First-principles data

LaS3Sc [Pnma, orthorhombic] by Boltzmann equation in r2SCAN -> off-diagonal share of the lattice thermal conductivity at 300 K from r2SCAN Boltzmann transport 11.80 %, ratio of κL in the most conductive direction to that in the least conductive at 300 K (Boltzmann transport, r²SCAN) 1.28, minimum over directions of the r2SCAN lattice thermal conductivity (LTC) at 300 K 2.09 W m-1 K-1, mean phonon Γ/ω at 300 K (r2SCAN BTE) 2.11 %, mean κ_lat at T = 300 K obtained by solving the phonon Boltzmann equation with r2SCAN force constants 2.41 W m-1 K-1
sulvanite-type copper tantalum selenide by an optimally tuned hybrid with spin-orbit coupling -> calculated Eg 2.80 eV [expt.: band gap 2.43 eV (powder, optical absorption)]